First-principles data

According to SevenNet-0 (machine-learned potential), Bi3LiO8 [C2/m] has a volume of 15.2 Å³/atom.
At the r2SCAN+D3(BJ) level, C4H5N3O2 [P1] (at 2 GPa) shows a volume of 8.4 Å³/atom. In the lab, C4H5N3O2 (P1) at ambient pressure shows a volume of 9.69 Å³/atom (105 K, diffraction).
At the PET-OMat-S (machine-learned potential) level, LaNi2GeSb [P4/nmm] shows a volume of 18.8 Å³/atom.
At the PBEsol level, Al2Ti6O [P-3m1] (at 6 GPa) shows a volume of 14.1 Å³/atom.